Computed values

HgCd<sub>5</sub>S<sub>3</sub>Se<sub>3</sub> in P3m1 | MACE-MPA-0 (machine-learned potential) | elastic stiffness constant C<sub>44</sub> 11.52 GPa | Poisson's ratio from the Hill-averaged bulk and shear moduli 0.363 | polycrystalline P-wave velocity 3.399 km s⁻¹ | aggregate shear-wave velocity V<sub>S</sub> 1.575 km s⁻¹ | Debye temperature from elastic constants 173.2 K
Bi<sub>2</sub>Te<sub>3</sub> in R-3m | GFN1-xTB (tight binding) | elastic stiffness constant C<sub>44</sub> 39.98 GPa | Poisson's ratio from the Hill-averaged bulk and shear moduli 0.362; vs measured: C44 27.4 GPa (at room temperature, on a single crystal)